Calculations on In<sub>2</sub>GaTe<sub>2</sub>Se [P3m1] ((0001) biaxial strain, ε = -1.5%) with LDA yield a density of states within about 0.2 eV of the Fermi level of 0.397 states/eV per atom.
Calculations on calcium disilicide [Fm-3m] with GGA-PBE yield a density of states within about 0.2 eV of the Fermi level of 0.450 states/eV per atom.
Calculations on PtCo<sub>3</sub>GeSi<sub>3</sub> [R3] with GGA-PBEsol yield a density of states within about 0.2 eV of the Fermi level of 0.442 states/eV per atom.
Calculations on LuAu<sub>2</sub>B<sub>2</sub>C [I4/mmm] (at the lattice parameters of LuNi<sub>2</sub>B<sub>2</sub>C) with MS2 yield a density of states within about 0.2 eV of the Fermi level of 0.225 states/eV per atom.
Calculations on Fe<sub>4</sub>Ni [Fmmm] ((001) biaxial strain, ε = +2%) with WC yield a density of states within about 0.2 eV of the Fermi level of 1.017 states/eV per atom, a spin polarisation near the Fermi level of -7.01 % and a largest spin moment on one atom of 2.517 μB.
Calculations on CSi3 [R3m] with GGA-PBE yield a density of states within about 0.2 eV of the Fermi level of 0.183 states/eV per atom and a mean Fermi velocity of 6.501 10⁵ m/s.
Calculations on InGaNAs [R3m] with r²SCAN yield a density of states within about 0.2 eV of the Fermi level of 0.080 states/eV per atom.
Calculations on VW [I4<sub>1</sub>/amd] (biaxially strained by -4.5% in the (001) plane, cell otherwise fixed) with GGA-PBEsol yield a density of states within about 0.2 eV of the Fermi level of 0.733 states/eV per atom, an energy relative to the unstrained cell of 120.5 meV/atom and a mean in-plane stress, positive in tension of -33.25 GPa.
Calculations on NbWS<sub>3</sub>Se [P3m1] ([11-20] axis strained uniaxially by -2%) with optB86b-vdW yield a density of states within about 0.2 eV of the Fermi level of 0.445 states/eV per atom.
Calculations on ZrCd<sub>2</sub> [Fd-3m] with PW91 yield a density of states within about 0.2 eV of the Fermi level of 1.375 states/eV per atom.
With WC, we obtain for SrSnNbTiO6 [F-43m] (-1.5% biaxial strain in the (001) plane) a density of states within about 0.2 eV of the Fermi level of 0.252 states/eV per atom.
With GGA-PBEsol, we obtain for Re<sub>2</sub>N<sub>3</sub>F<sub>3</sub> [C2] ([001] axis strained uniaxially by -0.75%) (remark: doubtful) a density of states within about 0.2 eV of the Fermi level of 0.123 states/eV per atom.
Measurements on unstrained Co0.5Pd0.5 (alloy, Fm-3m) find an ordered moment of 1.97 μB (for Co, magnetic diffuse neutron scattering). Calculations on CoPd [P-6m2] (+2.4% uniaxial strain along [11-20], other dimensions held) with GGA-PBEsol yield a density of states within about 0.2 eV of the Fermi level of 1.067 states/eV per atom, a mean Fermi velocity of 3.198 10⁵ m/s, a spin polarisation near the Fermi level of -74.29 %, a largest spin moment on one atom of 1.933 μB and a uniaxial stress, positive in tension of 7.112 GPa.
Calculations on ruthenium tetraboride [Pnnm] (external pressure of 2 GPa) with GGA-PBE yield a density of states within about 0.2 eV of the Fermi level of 0.243 states/eV per atom.
With GGA-PBE, we obtain for HfTiMo<sub>2</sub> [P2/m] (external pressure of 4.5 GPa) a density of states within about 0.2 eV of the Fermi level of 1.084 states/eV per atom.
Calculations on Zr2TiNiSi4 [Pm] (-4.5% biaxial strain in the (100) plane, other dimensions held) with GGA-PBE yield a density of states within about 0.2 eV of the Fermi level of 0.471 states/eV per atom, an energy relative to the unstrained cell of 71.17 meV/atom and a mean in-plane stress, positive in tension of -18.03 GPa.